Simulation summary

Co7Pd2 (P-62m) was studied in GGA-PBEsol, where its speed of sound (shear waves, polycrystal) equals 2.391 km s⁻¹ and its elastic-constant Debye temperature TD equals 354.7 K. Within GGA-PBEsol, FeNi12Ag3 (P4/mmm) is found to have a speed of sound (shear waves, polycrystal) of 2.949 km s⁻¹ and an elastic-constant Debye temperature TD of 434.3 K. Yb3Ag2HgGe3 (Imm2) was studied in SevenNet-l3i5 (machine-learned potential), where its speed of sound (shear waves, polycrystal) equals 1.595 km s⁻¹ and its elastic-constant Debye temperature TD equals 189.6 K. Within r²SCAN, SrSnS3 (Cmcm) is found to have a speed of sound (shear waves, polycrystal) of 2.802 km s⁻¹ and an elastic-constant Debye temperature TD of 326.0 K. Within r²SCAN, Rb2LaInO4 (P2/m) (with the lattice vectors of Rb2LaYO4) is found to have a speed of sound (shear waves, polycrystal) of 2.473 km s⁻¹ and an elastic-constant Debye temperature TD of 310.8 K. Within MACE-MPA-0 (machine-learned potential), Ir3NiSi2 (Fmmm) is found to have a speed of sound (shear waves, polycrystal) of 2.473 km s⁻¹ and an elastic-constant Debye temperature TD of 338.6 K. Ni4Ag5 (I4/mmm) was studied in GGA-PBEsol, where its speed of sound (shear waves, polycrystal) equals 2.216 km s⁻¹ and its elastic-constant Debye temperature TD equals 308.3 K. Within GGA-PBEsol, TiPdGe (F-43m) is found to have a speed of sound (shear waves, polycrystal) of 2.728 km s⁻¹ and an elastic-constant Debye temperature TD of 354.6 K. Mn2Ti3GaS8 (R-3m) (with the lattice vectors of Mn2Cr3GaS8) was studied in GGA-PBEsol, where its speed of sound (shear waves, polycrystal) equals 2.691 km s⁻¹ and its elastic-constant Debye temperature TD equals 345.0 K. YSc2GaN4 (Cm) was studied in GGA-PBEsol, where its speed of sound (shear waves, polycrystal) equals 4.304 km s⁻¹ and its elastic-constant Debye temperature TD equals 627.9 K. SnSi5 (R32) was studied in GAM, where its speed of sound (shear waves, polycrystal) equals 4.221 km s⁻¹ and its elastic-constant Debye temperature TD equals 495.3 K. Within PET-OMat-S (machine-learned potential), YZn2AlGa (P222_1) is found to have a speed of sound (shear waves, polycrystal) of 2.697 km s⁻¹ and an elastic-constant Debye temperature TD of 338.0 K. YFe2Al2 (I4/mmm) was studied in r²SCAN, where its speed of sound (shear waves, polycrystal) equals 2.896 km s⁻¹ and its elastic-constant Debye temperature TD equals 374.0 K. Within GGA-PBEsol, Mn5B3 (I4/mcm) is found to have a speed of sound (shear waves, polycrystal) of 4.881 km s⁻¹ and an elastic-constant Debye temperature TD of 786.1 K. Within r²SCAN, ThSeF2 (Pmmn) (on the lattice of ThSF2) is found to have a speed of sound (shear waves, polycrystal) of 2.540 km s⁻¹ and an elastic-constant Debye temperature TD of 334.9 K. Within GGA-PBEsol, SrMnAs (P4/nmm) (at 4.5 GPa) is found to have a speed of sound (shear waves, polycrystal) of 2.245 km s⁻¹ and an elastic-constant Debye temperature TD of 272.2 K. CaPb2Te3 (Immm) was studied in r²SCAN, where its speed of sound (shear waves, polycrystal) equals 1.913 km s⁻¹ and its elastic-constant Debye temperature TD equals 194.6 K. Rb2CdPbTe4 (P4/nbm) was studied in PET-OMat-S (machine-learned potential), where its speed of sound (shear waves, polycrystal) equals 1.131 km s⁻¹ and its elastic-constant Debye temperature TD equals 110.9 K. Within r²SCAN, ordered ScCo2Sn0.5Ge0.5 (P4/nmm) is found to have a speed of sound (shear waves, polycrystal) of 3.303 km s⁻¹ and an elastic-constant Debye temperature TD of 455.6 K. FeN (I4/mmm) was studied in GGA-PBEsol, where its speed of sound (shear waves, polycrystal) equals 3.460 km s⁻¹ and its elastic-constant Debye temperature TD equals 577.0 K. Within r²SCAN, Ni3Al (Cmmm) is found to have a speed of sound (shear waves, polycrystal) of 3.066 km s⁻¹ and an elastic-constant Debye temperature TD of 460.8 K. In the lab, Ni3Al (Pm-3m) shows a Debye temperature of 438 K (single crystal, from elastic constants, from elastic moduli, Leibfried method). NbSe2 (Pa-3) was studied in HSE06+D3(BJ), where its speed of sound (shear waves, polycrystal) equals 2.340 km s⁻¹ and its elastic-constant Debye temperature TD equals 286.5 K. When NbSe2 (layered hexagonal, P63/mmc) is measured, the Debye temperature is 224 K (single crystal, calorimetric, specific heat). Within GGA-PBEsol, ordered Mg0.25Cd0.75Se0.25Te0.75 (Cm) is found to have a speed of sound (shear waves, polycrystal) of 1.578 km s⁻¹ and an elastic-constant Debye temperature TD of 166.1 K. Within GGA-PBEsol, InAsO4 (C222_1) (remark: doubtful: it relaxed to a cell whose proportions differ from the given one's by over 8%) is found to have a speed of sound (shear waves, polycrystal) of 1.379 km s⁻¹ and an elastic-constant Debye temperature TD of 186.4 K.